DFT results

[HSE06@PBE] MoSeS (space group C2/m): theoretical E_gap = 1.19 eV; vs lab value: MoSeS (Janus 1H monolayer, P3m1): optical gap = 1.75 eV (monolayer, 77 K, photoluminescence)
[PBE] monoclinic PbZnS₂(010) slab (space group Cm), t_film = 3.7 Å: theoretical E_gap = 2.56 eV
[PBEsol] CuPt-ordered GaAlAs₂(11-20) slab, t_film = 12.0 Å: theoretical E_gap = 0.87 eV
[PBE0@PBE] rhombohedral Zn₂STe(11-20) slab (space group R3m), t_film = 4.0 Å: theoretical E_gap = 4.36 eV; vs lab value: bulk ZnS0.5Te0.5 (alloy): band gap = 2.36 eV
[PBE] rhombohedral PtAu(10-10) slab (space group R-3m), t_film = 4.1 Å: theoretical E_gap = 0.00 eV; vs lab value: bulk Au0.5Pt0.5 (alloy): band gap = 0 eV (metallic, no gap)
[PBE+D3] rhombohedral GaS (space group R-3m): theoretical E_gap = 1.42 eV; vs lab value: GaS (3-layer polytype, R-3m): band gap = 2.55 eV (film, room-temperature photoluminescence)
[HSE06@PBE] orthorhombic Ag₂Se(100) slab (space group Cmcm), t_film = 4.6 Å: theoretical E_gap = 2.75 eV; vs lab value: bulk Ag2Se (P212121): band gap = 0.08 eV (293 K)
[PBE+D3(BJ)] monoclinic As₄P₃I₃ (space group Cm): theoretical E_gap = 0.00 eV
[PBEsol] hexagonal Na3Bi (space group P63/mmc), (0001) surface, 8.4 Å film: theoretical E_gap = 0.00 eV; vs lab value: Na3Bi (P63/mmc): band gap = 0.3 eV (film, 2 layers, 5 K, scanning tunnelling spectroscopy)
[LDA] rhombohedral BiSbSe₂Te (space group R3m): theoretical E_gap = 0.26 eV; vs lab value: BiSbSe2Te (alloy, R-3m): band gap = 0.16 eV (300 K, onset of infrared transmittance)
[HSE06@PBE] rhombohedral Ag₂ClBr(11-20) slab (space group R-3m), t_film = 7.9 Å: theoretical E_gap = 2.40 eV
[revTPSS] orthorhombic Ga₂AlSbAs₂(100) slab (space group Imm2), t_film = 4.1 Å: theoretical E_gap = 1.13 eV
[PBEsol] Heusler Co₂MnGa(110) slab, t_film = 8.0 Å: theoretical E_gap = 0.00 eV; vs lab value: bulk Co2MnGa (L2_1 full Heusler, Fm-3m): band gap = 0 eV (metallic, no gap)
[PBEsol] GeSiO4 (space group P21/c), (010) surface, 8.6 Å film: theoretical E_gap = 2.96 eV
[HSE06] orthorhombic Mg₆SiGe₂ (space group Immm): theoretical E_gap = 0.54 eV
[rVV10] trigonal YAlInN₃ (space group P3m1): theoretical E_gap = 1.63 eV
[LDA] orthorhombic BaBiO₂Cl(100) slab (space group Cmcm), t_film = 8.7 Å: theoretical E_gap = 1.67 eV; vs lab value: bulk BaBiO2Cl (Cmcm): band gap = 3.71 eV (powder, UV-vis diffuse reflectance)
[HSEsol] PbF2 (space group P212121), (001) surface, 16.1 Å film: theoretical E_gap = 5.34 eV; vs lab value: bulk PbF2 (Fm-3m): band gap = 5.84 eV (298 K, reflectance)
[HSE06@PBE] tetragonal PbSnO₂ (space group P4mm), sheet, 1-layer: theoretical E_gap = 3.47 eV
[r²SCAN] trigonal InAlAsSb(11-20) slab (space group P3m1), t_film = 10.8 Å: theoretical E_gap = 1.23 eV
[LDA] hexagonal Pt₂Si₃(0001) slab (space group P6₃/mmc), t_film = 12.1 Å: theoretical E_gap = 0.00 eV
[LDA] cubic Si₅Ge₃ (space group P-43m): theoretical E_gap = 0.40 eV
[GLLB-SC] calcite-type ZnCO₃: theoretical E_gap = 6.17 eV
[revPBE+D3(BJ)] 4H-GaSe: theoretical E_gap = 1.01 eV; vs lab value: GaSe (P63mc): band gap = 2.3 eV (film, 3 layers, 77 K, scanning tunnelling spectroscopy)
[HSE06@PBE] Mo₃SeS₂Te₃, sheet: theoretical E_gap = 1.66 eV
[PBE] cubic Sn₃PbTe₄ (space group Pm-3m) (remark: doubtful: the gap is so narrow that the bands may be crossed or inverted): theoretical E_gap = 0.08 eV
[LAK] barite-type BaSeO₄(100) slab, t_film = 9.2 Å: theoretical E_gap = 4.31 eV
[optB88-vdW] WMoSi4 (space group C2/m), (100) surface, 11.7 Å film: theoretical E_gap = 0.00 eV
[optB88-vdW] Pd3CuSn4 (space group P-3m1), (10-10) surface, 7.1 Å film: theoretical E_gap = 0.00 eV
[r²SCAN] β-Ag2Te (space group P21/c), (001) surface, 11.4 Å film (remark: doubtful: the gap is so narrow that the bands may be crossed or inverted): theoretical E_gap = 0.12 eV; vs lab value: bulk Ag2Te (P21/c): band gap = 0.06 eV
[PBEsol] ScZrCu2 (space group P4/mmm), (110) surface, 9.0 Å film: theoretical E_gap = 0.00 eV
[HSE06@PBE] monoclinic Bi₃SbTe₆ (space group Cm): theoretical E_gap = 0.43 eV